Measurements on unstrained FeS2 (Pnnm) find a highest zone-centre phonon of 455 cm⁻¹ (Raman scattering).
Q: What does r2SCAN give for marcasite FeS2 (space group Pnnm) (+1% biaxial strain in the (001) plane) (remark: without LO-TO splitting)?
A: The ω_max(Γ) is 443 cm-1.

Q: What does PET-OMat-S (machine-learned potential) give for omega-Nb (space group P6/mmm) (remark: without LO-TO splitting)?
A: The ω_max(Γ) is 188 cm-1.